DFT results

When 3R-NbS2 in R3m (+1.5% shear strain between [11-20] and [0001]) is calculated with GAM, the DOS near E_F (about ±0.2 eV) is 0.969 states/eV per atom and the Fermi velocity averaged over the Fermi surface is 2.084 10⁵ m/s.
We ran PBEsol on ordered Mg0.25Cd0.75S in R3m and found that its V/N is 24.2 A^3/atom.
When tritin tetroxide in P21/c is calculated with M06-HF, the calculated energy band gap is 8.44 eV. In experiments on Sn3O4 (P21/c), the band gap is 2.61 eV (nanostructure, diffuse reflectance).
We ran r2SCAN on RuNi2Ag in R-3m (in the CoNi2Ag lattice) (remark: doubtful) and found that its Fermi velocity averaged over the Fermi surface is 3.531 10⁵ m/s.
When MgCd2Hg2S5 in R3m is calculated with LDA, the formation energy is -0.66 eV per atom.
We ran optB88-vdW on CdI2-type silicon disulfide (-0.5% [11-20] uniaxial strain) (remark: without LO-TO splitting) and found that its highest Γ-point phonon frequency is 552 cm-1. Experimentally, unstrained SiS2 (bulk chain structure of edge-sharing tetrahedra, Ibam) has a highest zone-centre phonon of 630 cm⁻¹ (Raman).
We ran vdW-DF2 on Ru2GaP in P4/mmm and found that its C13 is 101.0 GPa, its C33 is 266.0 GPa, its C44 is 25.96 GPa, its Voigt-Reuss-Hill Poisson ratio ν_VRH is 0.369, its longitudinal sound speed in the polycrystalline material is 5.075 km s⁻¹ and its speed of sound (shear waves, polycrystal) is 2.313 km s⁻¹.
We ran PET-OMAD-S (machine-learned potential) on V4Au2CN in P-3m1 and found that its formation energy is -0.64 eV per atom.
We ran LDA on ZrTiN in Cmmm (remark: doubtful: it includes the strain energy of another functional's geometry) and found that its formation energy is -1.55 eV per atom.
We ran r2SCAN on CrZrCN in R3m (remark: not the ground state) and found that its formation energy is -0.92 eV per atom.
When Li2NbPO6 in R-3 is calculated with PBEsol, the wavenumber of the lowest-lying optical phonon at the Brillouin zone centre (negative if imaginary) is 67.65 cm-1, the mean clamped-ion dielectric constant is 5.142, the directionally averaged long-wavelength refractive index is 2.268 and the n_e − n_o is 0.000.
We ran MS0 on Ag2PbCl4 in C2/m and found that its hole conductivity effective mass (directional harmonic mean) is 1.639 m_e.